First-principles data

* Be6GeO8 (P-42m, no. 111), temperature: 300: Boltzmann equation in r2SCAN avg. lattice thermal conductivity (LTC) at 300 K with the r2SCAN meta-GGA 70.2 W m⁻¹ K⁻¹, worst-direction phonon thermal conductivity k_ph at 300 K (Boltzmann transport, r2SCAN) 56.25 W m⁻¹ K⁻¹, κ_L anisotropy (max/min) at 300 K from the r²SCAN phonon BTE 1.37, average phonon broadening relative to mode frequency at 300 K from the BTE with the r2SCAN functional 0.29 %, coherence fraction κ_C/(κ_P + κ_C) at 300 K from r2SCAN BTE calculations 0.53 %
* Zn2SiO4 phase II, temperature: 300: Boltzmann equation in r2SCAN avg. lattice thermal conductivity (LTC) at 300 K with the r2SCAN meta-GGA 10.5 W m⁻¹ K⁻¹, worst-direction phonon thermal conductivity k_ph at 300 K (Boltzmann transport, r2SCAN) 10.22 W m⁻¹ K⁻¹, κ_L anisotropy (max/min) at 300 K from the r²SCAN phonon BTE 1.08, average phonon broadening relative to mode frequency at 300 K from the BTE with the r2SCAN functional 1.31 %, coherence fraction κ_C/(κ_P + κ_C) at 300 K from r2SCAN BTE calculations 2.50 %
* Ta4Hf4AgBa4K3O24 (P-43m, no. 215), temperature: 300: Boltzmann equation in r2SCAN avg. lattice thermal conductivity (LTC) at 300 K with the r2SCAN meta-GGA 5.38 W m⁻¹ K⁻¹, worst-direction phonon thermal conductivity k_ph at 300 K (Boltzmann transport, r2SCAN) 5.38 W m⁻¹ K⁻¹, κ_L anisotropy (max/min) at 300 K from the r²SCAN phonon BTE 1.00, r2SCAN average phonon linewidth-to-frequency ratio at 300 K 1.7 %
* Y2Si2O7 (Fd-3m, no. 227), temperature: 300: Boltzmann equation in r2SCAN avg. lattice thermal conductivity (LTC) at 300 K with the r2SCAN meta-GGA 7.8 W m⁻¹ K⁻¹, worst-direction phonon thermal conductivity k_ph at 300 K (Boltzmann transport, r2SCAN) 7.80 W m⁻¹ K⁻¹, κ_L anisotropy (max/min) at 300 K from the r²SCAN phonon BTE 1.00, average phonon broadening relative to mode frequency at 300 K from the BTE with the r2SCAN functional 1.90 %, coherence fraction κ_C/(κ_P + κ_C) at 300 K from r2SCAN BTE calculations 10.36 %; vs lab value: Y2Si2O7 (C2/m): thermal conductivity = 6.3 W/(m K) (polycrystal, 295 K, steady-state thermoreflectance)